First-principles data

Cr4W4Ta in I4/mmm, tetragonal; r2SCAN; volume per atom: 14 Å³/atom
PbAlAgSe4 in I-4, tetragonal; PET-OMAD-S (machine-learned potential); volume per atom: 27 Å³/atom
Cu2Ni3Sn2 in C2/m, at 3 GPa; vdW-DF2; volume per atom: 17 Å³/atom
AgGe2Te3 in C2/c, monoclinic, +1% biaxial strain in the (010) plane; CHGNet 0.3.0 (machine-learned potential); volume per atom: 27 Å³/atom
rhombohedral Bi2Se3 in R-3m, +0.5% uniaxial strain along [11-20]; r2SCAN+D3(BJ); volume per atom: 29 Å³/atom [experiment: unstrained Bi2Se3 (R-3m): volume 28.38 Å³/atom (diffraction)]
La2Au2CuPt3 in Cm, +2.4% biaxial strain in the (001) plane; PET-OMat-S (machine-learned potential); volume per atom: 21 Å³/atom
CuSiBiS in R3m, rhombohedral; LAK; volume per atom: 25 Å³/atom
Zr2SiC in P6_3/mmc, hexagonal; LDA; volume per atom: 16 Å³/atom
Sc3Fe2Co6Ni in R-3m; PET-OMat-S (machine-learned potential); volume per atom: 13 Å³/atom
V4C2InSn in P-6m2, hexagonal; MACE-MPA-0 (machine-learned potential); volume per atom: 14 Å³/atom
W2Nb5 in R-3m, rhombohedral; r2SCAN; volume per atom: 17 Å³/atom
Bi3Ba6Se2 in I4/mmm, tetragonal; PBEsol; volume per atom: 45 Å³/atom
chalcopyrite zinc germanium diarsenide; HSE06; volume per atom: 23 Å³/atom [experiment: volume 22.40 Å³/atom (diffraction)]
1T-TiSeS in P3m1, trigonal; r2SCAN+rVV10; volume per atom: 21 Å³/atom
C16H11N3 in P-1, triclinic, at 1 GPa; r2SCAN+D3(BJ); volume per atom: 9 Å³/atom [experiment: C16H11N3 (P-1) at ambient pressure: volume 9.89 Å³/atom (293 K, diffraction)]
Ag3Pt in Pm-3m, cubic; r2SCAN; volume per atom: 17 Å³/atom
ZnHg2CdTe4 in I-4, tetragonal, -0.8% biaxial strain in the (001) plane; HSE06; volume per atom: 33 Å³/atom
NaCl-type tin(II) sulfide, at 1.5 GPa; LDA; volume per atom: 22 Å³/atom [experiment: SnS (Fm-3m) at ambient pressure: volume 24.39 Å³/atom (diffraction)]
Zn2HgMg3S6 in P1, triclinic, P1 order with 47% unlike pairs; PET-MAD-S 1.6 (machine-learned potential); volume per atom: 22 Å³/atom
Ca4N2Se in Cmcm, orthorhombic; HSE06; volume per atom: 20 Å³/atom
MgTiCdGa in Pmmm, -1% biaxial strain in the (010) plane; vdW-DF2; volume per atom: 19 Å³/atom
tantalum(IV) selenide in Fmm2, orthorhombic; r2SCAN+D3(BJ); volume per atom: 22 Å³/atom [experiment: TaSe2 (P63/mmc): volume 21.67 Å³/atom (diffraction)]
YLiBr4 in P2/m, monoclinic, +2% uniaxial strain along [010]; rev-vdW-DF2; volume per atom: 30 Å³/atom
Ti4VC2N3 in R3m; r2SCAN; volume per atom: 10 Å³/atom
Cu4MgCaSr2As4 in C2/m, monoclinic; PBEsol; volume per atom: 20 Å³/atom
magnesium germanium diarsenide in I-42d, tetragonal, +2.4% biaxial strain in the (100) plane; HSE06; volume per atom: 25 Å³/atom
HfV2C2 in R-3m, -3% uniaxial strain along [11-20]; PET-OMAD-S (machine-learned potential); volume per atom: 11 Å³/atom
ZnMg2BN3 in P6_3/mmc, hexagonal, -2.25% biaxial strain in the (0001) plane; PBEsol; volume per atom: 12 Å³/atom
LiNbFeSn in F-43m; r2SCAN; volume per atom: 14 Å³/atom
NiPt2Rh3 in C2/m, monoclinic; r2SCAN; volume per atom: 14 Å³/atom
GdAuOS in Cmme; PBEsol; volume per atom: 17 Å³/atom
BiSnIn in Pnma, orthorhombic; PBEsol; volume per atom: 28 Å³/atom